- GaV₂C MAX phase, +1% biaxial strain in the (0001) plane: HSE06 hybrid DFT DOS near EF (about ±0.2 eV) 0.420 states/eV per atom, E_strain 2.886 meV atom⁻¹, average in-plane stress (σxx + σyy)/2 (tensile > 0) 3.749 GPa
- PtVTi₂N (P4/mmm): SCAN DOS near EF (about ±0.2 eV) 0.554 states/eV per atom
- NbW₂S₂Se₂Te₂ (P3m1): HSE06+D3(BJ) DOS near EF (about ±0.2 eV) 0.322 states/eV per atom
- PbPdI₆ (R3̄m): rev-vdW-DF2 DOS near EF (about ±0.2 eV) 0.414 states/eV per atom
- Co₂CaBaSi₂ (P4mm): DFT (PBEsol) DOS near EF (about ±0.2 eV) 0.585 states/eV per atom
- tantalum trialuminide (TaAl₃) (Fm3̄m): PBEsol+SOC DOS near EF (about ±0.2 eV) 0.918 states/eV per atom, avg. Fermi velocity vF 3.434 10⁵ m/s
- Sn₆SiC (P3m1): DFT (PBEsol) DOS near EF (about ±0.2 eV) 0.315 states/eV per atom
- Hg₆Ag₂Sr (Immm): HSE06 hybrid DFT DOS near EF (about ±0.2 eV) 0.326 states/eV per atom
- Mg2Pd5P2 (P4/mmm): vdW-DF3-opt2 DOS near EF (about ±0.2 eV) 0.220 states/eV per atom
- Ir₇Zr (Fm3̄m): HSE06 hybrid DFT DOS near EF (about ±0.2 eV) 0.429 states/eV per atom
- BaIrO3 (P63/mmc): DFT (PBEsol) DOS near EF (about ±0.2 eV) 0.471 states/eV per atom
- VNb₂Ta₂C₅ (R3m): LAK DOS near EF (about ±0.2 eV) 0.369 states/eV per atom
- SnPbO₂Br₂ (P4mm): SCAN DOS near EF (about ±0.2 eV) 0.466 states/eV per atom
- Pd₈Ge (I4/mmm): r2SCAN meta-GGA DOS near EF (about ±0.2 eV) 1.081 states/eV per atom
- Ta4Re (I4/m): LDA (VWN) DOS near EF (about ±0.2 eV) 0.812 states/eV per atom
- BiFePb₂O₆ (Fm3̄m): MS1 DOS near EF (about ±0.2 eV) 0.106 states/eV per atom, degree of spin polarisation around EF -76.39 %, largest atomic spin magnetic moment 2.536 μ_B
- AgI₄ (C2/m): SCAN+rVV10 (remark: doubtful: the average over energy may be far from the value at the Fermi level itself, and can even change the other way) DOS near EF (about ±0.2 eV) 0.454 states/eV per atom
- Ga₃Ir₂RuSc₃ (P6̄2m): DFT-LDA (remark: doubtful) DOS near EF (about ±0.2 eV) 0.769 states/eV per atom
- ZrCsI₃ (P6₃/mmc), on the lattice of CsTiI3: DFT (PBEsol) DOS near EF (about ±0.2 eV) 0.616 states/eV per atom
- U3RuRh2Sn3 (P-6), +1% biaxial strain in the (0001) plane: DFT (PBEsol) DOS near EF (about ±0.2 eV) 1.891 states/eV per atom, degree of spin polarisation around EF 87.38 %, largest atomic spin magnetic moment 1.844 μ_B, E_strain 2.046 meV atom⁻¹, average in-plane stress (σxx + σyy)/2 (tensile > 0) 1.523 GPa
- Al₄Fe (I4/m): BLYP DOS near EF (about ±0.2 eV) 0.521 states/eV per atom
- CaCoAs2 (P4/nmm), at 6 GPa: PBEsol+SOC DOS near EF (about ±0.2 eV) 0.751 states/eV per atom
- Al₂Pd₅Np (I4/mmm): MVS (remark: not the ground state) DOS near EF (about ±0.2 eV) 0.519 states/eV per atom, degree of spin polarisation around EF 58.58 %, largest atomic spin magnetic moment 3.494 μ_B
- full-Heusler FeCo₂Si: DFT-LDA DOS near EF (about ±0.2 eV) 1.413 states/eV per atom, avg. Fermi velocity vF 1.938 10⁵ m/s, degree of spin polarisation around EF -71.60 %, largest atomic spin magnetic moment 2.503 μ_B, E_MAE (easy axis > 0) 0.000 meV atom⁻¹, magnetocrystalline anisotropy energy per unit volume (positive values favor an easy axis) 0.000 MJ/m³; vs experiment: ordered moment = 2.6 μB (L2_1 full Heusler, for Fe, 300 K, XMCD at L2)
- MnTiTe₄ (C2/m), at 4 GPa: rev-vdW-DF2 DOS near EF (about ±0.2 eV) 0.618 states/eV per atom, degree of spin polarisation around EF -15.43 %, largest atomic spin magnetic moment 2.615 μ_B
- CuNi₆Pt (P4/mmm): HSE12 DOS near EF (about ±0.2 eV) 0.269 states/eV per atom, degree of spin polarisation around EF -38.00 %, largest atomic spin magnetic moment 1.307 μ_B
- PtPu (Cmcm): HSE06 hybrid DFT DOS near EF (about ±0.2 eV) 0.498 states/eV per atom, degree of spin polarisation around EF 16.51 %, largest atomic spin magnetic moment 4.822 μ_B
- InNi₂CoSb (P3m1), on the lattice of PdNi2InSb: r2SCAN meta-GGA DOS near EF (about ±0.2 eV) 0.792 states/eV per atom, Hill-averaged shear modulus GH 43.60 GPa, VRH-averaged elastic modulus E 113.9 GPa, second-order elastic constant C11 175.1 GPa, second-order elastic constant C12 103.5 GPa, second-order elastic constant C13 43.39 GPa
- hexagonal close-packed platinum: vdW-DF-cx DOS near EF (about ±0.2 eV) 1.775 states/eV per atom
- Al₄GaRhSc (P4/mmm): r2SCAN meta-GGA DOS near EF (about ±0.2 eV) 0.262 states/eV per atom, Hill-averaged shear modulus GH 70.90 GPa, VRH-averaged elastic modulus E 174.6 GPa, second-order elastic constant C11 224.5 GPa, second-order elastic constant C12 36.69 GPa, second-order elastic constant C13 62.03 GPa
- RhCuSn3 (I4mm): DFT-LDA DOS near EF (about ±0.2 eV) 0.600 states/eV per atom
- Sn₃Te (P4/mmm): PBEsol+D3(BJ) (remark: doubtful) DOS near EF (about ±0.2 eV) 0.491 states/eV per atom, avg. Fermi velocity vF 7.704 10⁵ m/s